{"formula": "TaNb3N4", "sg": "Pmm2", "case": "+4.5% biaxial strain in the (001) plane, other dimensions held", "xc": "PBEsol", "calculated bandgap energy [eV]": 0.00}
{"formula": "ordered PbZr0.5Ti0.5O3", "sg": "P4/mmm", "xc": "r2SCAN+rVV10", "calculated bandgap energy [eV]": 2.01}
{"formula": "CaMg2PBi", "sg": "P3m1", "xc": "LDA", "calculated bandgap energy [eV]": 0.65}
{"formula": "ordered MoS0.75Se1.25", "sg": "Pm", "case": "uniaxial [100] strain of +1%", "xc": "HSE06@PBE", "calculated bandgap energy [eV]": 1.18}
{"formula": "Ca2BiBr", "sg": "P-6m2", "xc": "HSEsol", "calculated bandgap energy [eV]": 0.35}
{"formula": "W6Mo", "sg": "Fmmm", "xc": "PBEsol", "calculated bandgap energy [eV]": 0.00}
{"formula": "jervisite (NaScSi2O6)", "xc": "SCAN", "calculated bandgap energy [eV]": 5.74}
{"formula": "Mg2SiGeO6", "sg": "R3", "case": "+1% biaxial strain in the (0001) plane", "xc": "PBE", "calculated bandgap energy [eV]": 4.74}
{"formula": "PbSnO2", "sg": "P4mm", "xc": "HSE06@PBE", "calculated bandgap energy [eV]": 1.23}
{"formula": "CsCl-type IrAl", "case": "at 2 GPa", "xc": "vdW-DF-C09", "calculated bandgap energy [eV]": 0.00}
{"formula": "Li2Be2GeS", "sg": "P4mm", "xc": "mBJ", "calculated bandgap energy [eV]": 0.95}
{"formula": "TiWCP", "sg": "R3m", "case": "(10-10) biaxial strain, ε = +3.6%", "xc": "PBE", "calculated bandgap energy [eV]": 0.00}
{"formula": "RuCo2Cu", "sg": "Cm", "case": "(100) biaxial strain, ε = -1.5%", "xc": "PBEsol", "calculated bandgap energy [eV]": 0.00}
{"formula": "TiSiC2", "sg": "P3m1", "case": "on the lattice of ZrSiC2", "xc": "PBEsol", "calculated bandgap energy [eV]": 0.57}
{"formula": "rock-salt lead telluride", "xc": "GW (G₀W₀@PBE)", "calculated bandgap energy [eV]": 1.13, "expt.": "band gap = 0.31 eV (rock salt, 300 K)"}
{"formula": "Pb3SnS4", "sg": "P4/mmm", "case": "(110) biaxial strain, ε = +2.4%", "xc": "PBE0", "calculated bandgap energy [eV]": 0.99}
{"formula": "PbGeSSe", "sg": "R3m", "xc": "PBE", "calculated bandgap energy [eV]": 0.18}
{"formula": "LiYPCl", "sg": "R3m", "xc": "AM05", "calculated bandgap energy [eV]": 1.84}
{"formula": "Mg2Ni2Sn", "sg": "P4/mbm", "xc": "PBE", "calculated bandgap energy [eV]": 0.00}
{"formula": "TiMo3N2", "sg": "Imm2", "case": "(001) biaxial strain, ε = +2%", "xc": "r2SCAN", "calculated bandgap energy [eV]": 0.00}
{"formula": "wurtzite AlSb", "sg": "P63mc", "case": "+1% biaxial strain in the (11-20) plane, other dimensions held", "xc": "PBEsol", "calculated bandgap energy [eV]": 0.92, "expt.": "unstrained AlSb (phase not stated): band gap = 1.6 eV (indirect, conduction minimum near X)"}
{"formula": "PtGe3Se3Te", "sg": "P4/mmm", "case": "uniaxial [110] strain of +1%", "xc": "r2SCAN", "calculated bandgap energy [eV]": 0.00}
{"formula": "beta-GaS", "sg": "P63/mmc", "case": "+3% biaxial strain in the (0001) plane, other dimensions held", "xc": "HSE06@PBE", "calculated bandgap energy [eV]": 1.87, "expt.": "unstrained GaS (hexagonal, P63/mmc): band gap = 2.59 eV (indirect)"}
{"formula": "W2PtNi", "sg": "Pmmm", "xc": "PBE", "calculated bandgap energy [eV]": 0.00}
{"formula": "h-BN", "sg": "P63/mmc", "case": "+1% biaxial strain in the (0001) plane", "xc": "HSE06@PBE", "calculated bandgap energy [eV]": 4.72, "expt.": "unstrained BN (hexagonal, P63/mmc): band gap = 6.4 eV (approximate)"}
{"formula": "Na2BaMgP2O8", "sg": "P-3", "case": "-2.25% biaxial strain parallel to (0001), zero out-of-plane strain", "xc": "PBE+D3", "calculated bandgap energy [eV]": 5.34}
{"formula": "ordered KTa0.5Nb0.5O3", "sg": "P4mm", "case": "uniaxial [100] strain of +1.5%", "xc": "HSE06@PBE", "calculated bandgap energy [eV]": 3.43, "expt.": "unstrained KTa0.5Nb0.5O3 (alloy): band gap = 3.6 eV"}
{"formula": "Al3GaO6", "sg": "R3", "case": "-1% biaxial strain in the (0001) plane", "xc": "HSE06@PBE", "calculated bandgap energy [eV]": 6.86, "expt.": "Al3GaO6 (alloy, R-3c): band gap = 7.88 eV (film, XPS energy-loss onset)"}
{"formula": "rock-salt ZnO", "sg": "Fm-3m", "xc": "GW (G₀W₀@LDA)", "calculated bandgap energy [eV]": 2.63, "expt.": "ZnO (wurtzite, P63mc): band gap = 3.37 eV"}
{"formula": "ZrS", "sg": "P4/nmm", "case": "+1% biaxial strain in the (100) plane", "xc": "r2SCAN", "calculated bandgap energy [eV]": 0.00, "expt.": "unstrained ZrS (NaCl type, Fm-3m): band gap = 0 eV (a metal, no gap)"}
{"formula": "CaMgAsBr", "sg": "Pmm2", "case": "on the lattice of CaMgAsI", "xc": "HSE06", "calculated bandgap energy [eV]": 1.55}
{"formula": "2H-WSSe", "sg": "P63mc", "xc": "B3PW91", "calculated bandgap energy [eV]": 1.74, "expt.": "WSSe (P3m1): optical gap = 1.89 eV (film, 1 layer, 4 K, reflectance contrast and photoluminescence)"}